compound & symmetry & system & measured & theory & theoretical electronic band gap [eV] \\
\hline
Ba1 Mn1 Sb1 Sn1 & Cmcm & - & - & HSE06 hybrid DFT & 0.00 \\
Al2 Ga1 Pt1 Sr2 & P$\bar{6}$m2 & - & - & BLYP & 0.00 \\
Cl6 K2 S1 & Fm$\bar{3}$m & - & - & DD-r2SCANH & 3.53 \\
Au2 Br1 Cs3 & Immm & under 1 GPa pressure & - & r2SCANh & 3.25 \\
C3 Sc4 & I$\bar{4}$3d & - & - & HSE06 hybrid DFT & 1.03 \\
Cr2 Mn1 Mo3 V6 & Cmmm & +1.2% axial strain in the [010] direction & - & HSE12s+SOC & 0.00 \\
ZrSe2 & R-3m & - & ZrSe2 (P-3m1): band gap = 1.18 eV & HISS & 1.21 \\
In1 N4 Sc3 & P4/mmm & uniaxial [001] strain of +1.5%, laterally clamped & - & HSEsol & 1.32 \\
Al1 Fe4 Si2 V1 & R$\bar{3}$m & - & - & DD-r2SCANH+SOC & 0.92 \\
K2Na3H5 & C2/m & - & - & GW (G0W0@r2SCAN) & 5.77 \\
Ba5 O1 Sb2 Te1 & P4/mmm & - & - & DD-RSH-CAM & 1.26 \\
Br4 Sn1 Sr1 & P2/m & - & - & M06-HF & 7.92 \\